DFT results

Formula	Space group	System	Method	Remark	Result	measured
ordered GaTe0.5Se0.5	R3m, no. 160	two-dimensional crystal, 1 layer	rSCAN	doubtful	EA 3.7 eV	-
B1 CZr (001)	-	9.3 Å film	PBE	doubtful: it includes the strain energy of another functional's geometry	surface energy per unit area 1.6 J/m2	CZr (Fm-3m): mean surface energy = 0.9 J/m²
ordered ZrGe0.5Si0.5S	P-4m2, no. 115	neutral Vac_Zr center, 24-atom cell, from the pure elements	WC	doubtful: it includes the strain energy of another functional's geometry	formation energy 4.5 eV	-
GaInLi3	R3m, no. 160	neutral Vac_Li center (next to 3 Ga, 4 In and 7 Li), 35-atom cell, from the pure elements	PBEsol	-	formation energy 0.9 eV	-
Na2O	Fm-3m	-	PBEsol	-	atomic volume 14 Å^3/atom	volume = 14.25 Å³/atom (diffraction)
L12 TiPd3	Pm-3m	(111) surface, 8.9 Å film	WC	doubtful: it includes the strain energy of another functional's geometry	surface energy per unit area 1.9 J/m2	-
C40 CrSi2 (0001)	P6222, no. 180	4.2 Å film	PBE	doubtful	average nearest-neighbor distance ⟨d_NN⟩ 2.417 angstrom; slab thickness d between the centres of the outermost atoms 2.234 angstrom; shortest interatomic distance d_min 2.417 angstrom	-
As2Pd	I4/mmm, no. 139	two-dimensional crystal, 3 layers	PBE+D3(BJ)	doubtful	electronic DOS in a window of about ±0.2 eV centered on the Fermi energy 0.409 states/eV per atom	-
C2SiTa	R3m, no. 160	-	rev-vdW-DF2	-	calculated band gap 0.0 eV	-
Ge2ScTaTe2	P4mm, no. 99	-	PBEsol	-	cell parameter a 3.807 angstrom; c lattice constant 8.335 angstrom	-
Hg7KRb	P3m1, no. 156	-	r2SCAN	doubtful: it includes the strain energy of another functional's geometry	energy of mixing ΔE_mix (reference states: Rb2Hg7 and K2Hg7, both in space group P-3m1) 1.534 meV per atom	-
C40 Ge2Ta (0001)	-	9.1 Å film	PBE	-	calculated band gap 0.0 eV	bulk Ge2Ta (C40, P6222): band gap = 0 eV (a metal, no gap)
ScNbO4	Pmc21	Ta substituting for Nb, 1 in 4	PBE	-	cell parameter a 3.349 angstrom; cell length b 5.380 angstrom; c lattice constant 7.511 angstrom; average bond length at the dopant site (7 nearest neighbors) 2.082 angstrom; change in cell volume per atom 0.027 %	-
zinc-blende InP	F-43m	Hg substituting for In, 1 in 16	PBE	-	cell parameter a 5.955 angstrom; average bond length at the dopant site (4 nearest neighbors) 2.573 angstrom; change in cell volume per atom -0.185 %	-
NiGa2S4	P-3m1	sheet, 2 layers	rev-vdW-DF2	-	average nearest-neighbor distance ⟨d_NN⟩ 2.282 angstrom; vertical height h between the lowest and highest atoms 20.92 angstrom; mean spacing of neighbouring layers 12.02 angstrom	-
C (110)	Fd-3m, no. 227	7.5 Å film, hydrogen-capped	BLYP	doubtful	calculated band gap 3.4 eV	bulk C (diamond, Fd-3m): band gap = 5.4 eV (0 K)